First-principles data

Crystal	Symmetry	System	Method	Remark	Result	expt.
IrO6Sr2Ta	P2_1/c	(112) slab	r2SCAN meta-GGA	-	E_surf 1.61 J/m^2	-
Ga3Pt2	P-3m1	-	r2SCAN meta-GGA	-	magnetic moment per atom 0.00 μB per atom	-
LaScSe3	Pnma	-	r²SCAN+rVV10	-	calculated density 5.45 g cm⁻³; energy relative to competing phases -9 meV atom⁻¹; cohesive energy 5.49 eV/atom	-
N3PtW2	P-6m2	-	r2SCAN meta-GGA	-	atomic volume 11.0 Å3/atom	-
PRbZn	P6_3/mmc	-	r²SCAN+rVV10	-	bulk elastic modulus 42 GPa	-
Au7Cu	I4/mmm	-	r2SCAN meta-GGA	-	calculated density 17.75 g cm⁻³; energy relative to competing phases 9 meV atom⁻¹; cohesive energy 3.49 eV/atom; DOS at EF 0.27 per eV per atom	-
Pb2Si2O7	C2	-	r2SCAN meta-GGA	-	hydrogenic acceptor ionization energy EA 215.0 meV; effective acceptor Bohr radius aA 2.7 Å; shallow-donor binding energy in the hydrogenic effective-mass approximation 136.8 meV; donor Bohr radius 4.3 Å; static dielectric constant for point-charge screening 13.1	-
YZrGa4	I-4m2	pair: Y Zr	a learned potential, in random cells that it relaxed and DFT didn't	-	MLIP ordering energy (MLIP-relaxed cells, no DFT relaxation) -2 meV atom⁻¹	-
AlBaNdO4	P2_12_12_1	-	HSE06 hybrid DFT	4f levels left out	calculated min. direct gap 5.86 eV	-
S15SeSrZn15	Pc	-	r²SCANh	-	atomic volume 20.4 Å3/atom	-
cubic Cl6Cs2NaSb	-	-	HSE06 hybrid DFT	-	calculated min. direct gap 4.08 eV; bandgap calculated with spin–orbit coupling (SOC) 3.79 eV	-
Re2V	I4/mmm	(110) slab	r2SCAN meta-GGA	-	E_vac − EF 4.97 eV	-
Al2S4Sn	P4_32_12	-	r²SCAN+rVV10	-	ΔEf -1.01 eV/atom	-
C2HfTa	R-3m	-	r2SCAN meta-GGA	-	modulus of rigidity 220 GPa; E-modulus 528 GPa	C2HfTa (alloy, Fm-3m): Young's modulus 523.8 GPa
AsCoI2Sc2	P3m1	(10-14) slab, non-spin-polarized	r²SCAN+rVV10	may be polar	E_surf 0.66 J/m^2	-
As5O12Sc3	I-43m	-	r2SCAN meta-GGA	-	calculated density 4.48 g cm⁻³; energy relative to competing phases 6 meV atom⁻¹; cohesive energy 5.26 eV/atom	-